{"compound": "GeSiO₂S₂", "space_group": "C2", "method": "GGA-PBEsol", "bulk modulus B_0 [GPa]": 32}
{"compound": "MgCdSn₂O₆", "space_group": "R3", "system": "+1% equibiaxial strain in (0001)", "method": "SevenNet-0+D3(BJ) (machine-learned potential)", "volume [Å³/atom]": 12.4}
{"compound": "SrTiO₃", "space_group": "P6₃/mmc", "system": "+3.6% equibiaxial strain in (0001)", "method": "rigid-ion Morse (force field)", "strain-induced change in total energy [meV/atom]": 29.48, "half-trace of the in-plane stress tensor (compression negative) [GPa]": 9.787}
{"compound": "YInAl₂N₄", "space_group": "Pmmm", "system": "under 2.5 GPa pressure", "method": "optB88-vdW", "theoretical energy band gap [eV]": 1.11}
{"compound": "wurtzite CdS", "lab value": "volume = 25.12 Å³/atom (diffraction)", "method": "PET-OMat-S (machine-learned potential)", "volume [Å³/atom]": 26.2}
{"compound": "In7Te10", "space_group": "R32", "system": "+1.2% biaxial strain in the (11-20) plane", "lab value": "unstrained In7Te10 (R32): a = 14.873, c = 18.91 Å (diffraction)", "method": "GGA-PBEsol", "c [angstrom]": 19.10, "volumetric mass density [g/cc]": 5.652, "average nearest-neighbor distance [angstrom]": 2.784, "shortest bond length from In to its first coordination sphere [angstrom]": 2.745, "maximum first-shell bond length around indium [angstrom]": 2.867, "lattice strain Δd/d_0 of the (112̄0) planes [%]": -0.816}
{"compound": "Ti₁₀NiAl₄Sb", "space_group": "I422", "method": "GGA-PBE", "cell length a [angstrom]": 10.39, "c [angstrom]": 4.992}
{"compound": "Sb₂Se₂Te", "space_group": "R3m", "system": "+3% equibiaxial strain in (0001)", "method": "PBE+D3(BJ)", "strain-induced change in total energy [meV/atom]": 12.30, "half-trace of the in-plane stress tensor (compression negative) [GPa]": 2.308}
{"compound": "Ba₂ZrSnO₆", "space_group": "P4/mmm", "system": "constrained to the Pb₂ZrSnO₆ lattice", "method": "r²SCAN", "average nearest-neighbor distance [angstrom]": 2.231, "average distance from the Ba site to its 4 nearest neighbors [angstrom]": 2.910}
{"compound": "Cu₂AlGaO₄", "space_group": "P3̄m1", "method": "MACE-MPA-0 (machine-learned potential)", "Voigt–Reuss–Hill shear modulus [GPa]": 64.24, "E_Hill [GPa]": 168.8, "second-order elastic constant C11 [GPa]": 232.9, "second-order elastic constant C12 [GPa]": 79.47, "second-order elastic constant C13 [GPa]": 86.82, "second-order elastic constant C33 [GPa]": 445.0}
{"compound": "Na₅Cl₄Br", "space_group": "R3̄m", "system": "-2.25% equibiaxial strain in (0001)", "method": "optB88-vdW", "volume [Å³/atom]": 22.5}
{"compound": "Al₃As₂Sb", "space_group": "P3m1", "method": "r²SCAN", "electron effective mass m* [m₀]": 0.34}
{"compound": "SnSi7C8", "space_group": "Pm", "method": "r²SCAN", "volume [Å³/atom]": 11.0}
{"compound": "HfNbS₄", "space_group": "P4̄m2", "method": "GGA-PBEsol", "volume [Å³/atom]": 18.7}
{"compound": "InAl₅P₂As₄", "space_group": "Pmm2", "system": "(010) biaxial strain, ε_∥ = +2.4%, ε_⊥ = 0", "method": "HSE06@PBE", "theoretical minimum direct energy gap [eV]": 2.044}
{"compound": "PbAlAsSe", "space_group": "P4/mmm", "method": "GGA-PBE", "electronic density of states near the Fermi level (within about 0.2 eV) [states/eV per atom]": 0.241, "avg. Fermi velocity v_F [10⁵ m/s]": 9.782}
{"compound": "InF₃", "space_group": "R3̄c", "lab value": "band gap = 8.2 eV", "method": "GW (G0W0 from PBEsol)", "theoretical energy band gap [eV]": 7.45}
{"compound": "HfTiMoN₃", "space_group": "P3m1", "method": "PW91", "volume [Å³/atom]": 10.5}
{"compound": "SnWO₅", "space_group": "Pm", "system": "+1.6% equibiaxial strain in (001)", "method": "HSE", "theoretical minimum direct energy gap [eV]": 2.265}
{"compound": "AgNdO2", "space_group": "I41/amd", "method": "r²SCAN", "DOS at the Fermi level [states/eV per atom]": 0.028, "degree of spin polarisation around E_F [%]": 80.15, "maximum atom-resolved spin moment [μ_B]": 2.900}
{"compound": "tetradymite-type Sb₂SeTe₂", "space_group": "R3̄m", "system": "+1.6% equibiaxial strain in (0001)", "method": "vdW-DF-C09", "lowest optical phonon frequency at Γ (imaginary shown as negative) [cm^-1]": 51.62}
{"compound": "Cu₂S", "space_group": "Fm3̄m", "method": "SevenNet-l3i5 (machine-learned potential)", "Voigt–Reuss–Hill shear modulus [GPa]": 13.31, "E_Hill [GPa]": 38.32, "second-order elastic constant C11 [GPa]": 113.5, "second-order elastic constant C12 [GPa]": 102.2, "second-order elastic constant C44 [GPa]": 23.39}
{"compound": "LaIn₃", "space_group": "Pm3̄m", "method": "GGA-PBEsol", "remark": "doubtful", "avg. Fermi velocity v_F [10⁵ m/s]": 5.822}
{"compound": "BaSnRu2O6", "space_group": "Imm2", "method": "GGA-PBE", "volumetric mass density [g/cc]": 7.160, "average nearest-neighbor distance [angstrom]": 2.100, "cell length a [angstrom]": 5.726, "cell length b [angstrom]": 7.756, "c [angstrom]": 5.787, "average distance from the Sn site to its 12 nearest neighbors [angstrom]": 2.833}